Calculated properties

1. Li2HfWO6 (space group R3): HSEsol calculated energy gap 4.36 eV
2. InGa3N4 (indium gallium nitride) (space group P3m1), -0.8% uniaxial strain along [0001]: HSE06@PBE calculated energy gap 1.50 eV; vs measured: In0.25Ga0.75N (alloy, wurtzite, P63mc): band gap = 2.71 eV (film, spectroscopic ellipsometry)
3. wurtzite AlP (space group P6_3mc), +2.25% shear strain between [11-20] and [0001]: GW (G0W0@LDA) calculated energy gap 2.74 eV; vs measured: unstrained AlP (phase not stated): band gap = 2.45 eV (approximate)
4. BaBiFeO6Sr (space group F-43m), at 2 GPa: HSE06 (remark: not the ground state) calculated energy gap 0.00 eV
5. CaMgNH (space group I-4m2), on the lattice of CaMgNF: r²SCAN calculated energy gap 1.79 eV
6. InB3N3P (space group Pmm2): PBE0@PBE (remark: doubtful: the step to a band edge, which was taken from another method's bands, may not hold here) calculated energy gap 2.15 eV
7. In3GaSe4 (space group Cmmm): WC calculated energy gap 0.00 eV
8. 2H-Te2W (space group P6_3/mmc): LDA calculated energy gap 0.76 eV; vs measured: Te2W (1T', 6-layer polytype): band gap = 0.06 eV (quantum spin Hall monolayer on bilayer graphene/6H-SiC, ARPES)
9. MgI2 (magnesium iodide) (space group R-3m), -1.6% biaxial strain in the (0001) plane: PBE+D4 calculated energy gap 3.19 eV
10. HfMoO5 (hafnium molybdenum oxide) (space group Pm), -1.5% uniaxial strain along [100]: PBE calculated energy gap 0.46 eV
11. stannite Cu2HgSe4Sn (space group I-42m): B3LYP calculated energy gap 0.56 eV; vs measured: band gap = 0.17 eV (stannite, 300 K, direct)
12. AsBaCaLuO6 (space group F-43m): HSE06 calculated energy gap 4.82 eV